First-principles data

ordered In0.5Al0.5As0.25Sb0.75 [Pmm2] / r2SCAN+SOC / calculated Eg^dir: 0.573 eV
NaPbCl3 [Pm] / GGA-PBEsol / calculated Eg^dir: 3.612 eV
RbLiSO4 [F-43m] / HSE / calculated Eg^dir: 6.758 eV
CdZnSn2As4 [I-4], at 4.5 GPa / PBE0-1/3 / calculated Eg^dir: 1.941 eV
zinc-blende AlAs, +3.6% shear strain between [001] and [110] / DSH / calculated Eg^dir: 2.794 eV; vs expt.: unstrained AlAs (cubic, F-43m): smallest direct gap 2.95 eV
MoO2I2 [C2/c] / HSE (remark: doubtful) / calculated Eg^dir: 0.293 eV
Na5CuO2Te [P4/mmm] / QSGW / calculated Eg^dir: 4.270 eV
Zn2STe [R3m], +3.6% shear strain between [0001] and [1-100] / HSE / calculated Eg^dir: 1.234 eV / E(ε) − E(0): 2.420 meV atom⁻¹ / τ: 0.892 GPa
Si2CSn [Fmm2], +1.5% biaxial strain in the (010) plane / HISS / calculated Eg^dir: 0.666 eV / E(ε) − E(0): 6.614 meV atom⁻¹ / average in-plane stress (tensile positive): 3.741 GPa
ordered Rb0.25K0.75NaS [I4mm], +5.4% shear strain between [100] and [001] / AM05 / calculated Eg^dir: 2.516 eV
NaLi2AgI4 [I-42m] / r2SCAN+D4 / calculated Eg^dir: 3.719 eV
HfSeH2 [R3m], on the lattice of HfSH2 / mBEEF / calculated Eg^dir: 0.833 eV
ottemannite (Sn2S3), +1% uniaxial strain along [010] / PBEsol0 / calculated Eg^dir: 1.994 eV / E(ε) − E(0): 0.561 meV atom⁻¹ / applied uniaxial stress (σ > 0 for tension): 0.770 GPa
LaTaO4 [Cmc21], -1% uniaxial strain along [010] / CAM-B3LYP / calculated Eg^dir: 8.091 eV
ordered K0.5Na0.5BaBr3 [R3], -0.75% biaxial strain in the (0001) plane / r2SCAN+SOC / calculated Eg^dir: 5.070 eV
SrGeSn2O6 [Imm2] / r²SCAN / calculated Eg^dir: 2.887 eV
SrRuHgH6 [R3m] / OFR2 / calculated Eg^dir: 2.270 eV
GaAl5SbAs5 [P3m1], -4.5% biaxial strain in the (0001) plane, other dimensions held / TASK / calculated Eg^dir: 1.432 eV
Y2CN2O2 [P-3m1] / DD-RSH-CAM / calculated Eg^dir: 6.190 eV
NiAs-type BaO [P63/mmc], started as P63/mmc / WC / calculated Eg^dir: 2.478 eV; vs expt.: BaO (NaCl type, Fm-3m): smallest direct gap 3.98 eV (single crystal, 2 K, direct gap at X point)
Li2BeSiTe4 [I-4], at 6 GPa / HSE / calculated Eg^dir: 2.198 eV
ordered ZnS0.75Te0.25 [R3m] / r²SCAN / calculated Eg^dir: 0.714 eV
GeS [P3m1], +2% biaxial strain in the (0001) plane, other dimensions held / HSE / calculated Eg^dir: 2.146 eV; vs expt.: unstrained GeS (Pnma): smallest direct gap 1.59 eV (single crystal, 295 K, photoreflectance)
Sr2TeI2 [R-3m] / HSE / calculated Eg^dir: 4.135 eV
RbLi2BiBr3Cl3 [P1] / GGA-PBEsol / calculated Eg^dir: 3.592 eV
Hf2TaIrO8 [Cmm2] / r²SCAN / calculated Eg^dir: 1.300 eV
hexagonal LiO [P63/mmc], -1% biaxial strain in the (11-20) plane / HISS / calculated Eg^dir: 5.708 eV; vs expt.: unstrained LiO (P63/mmc): optical gap 3.0 eV (powder, 295 K, UV/Vis diffuse reflectance)
stannite-type Ag2ZnSnS4 / HSE06@PBE / calculated Eg^dir: 1.196 eV
4H-SiC, +4.5% shear strain between [0001] and [1-100] / HSE / calculated Eg^dir: 4.277 eV / E(ε) − E(0): 11.09 meV atom⁻¹ / τ: 7.663 GPa; vs expt.: unstrained SiC (3C, F-43m): smallest direct gap 6.0 eV (298 K)
LiSrAs [P4/nmm] / HSE / calculated Eg^dir: 1.477 eV
Mg3BN3 [P4/mmm], -1.5% biaxial strain in the (001) plane / rMS-RPBEl / calculated Eg^dir: 0.755 eV
3R-WS2, +6.75% shear strain between [11-20] and [0001] / HSE06+D3 / calculated Eg^dir: 2.415 eV / E(ε) − E(0): 2.142 meV atom⁻¹ / τ: 0.668 GPa; vs expt.: unstrained WS2 (3R, R3m): smallest direct gap 2.06 eV (77 K, A exciton transition energy, exciton binding not added)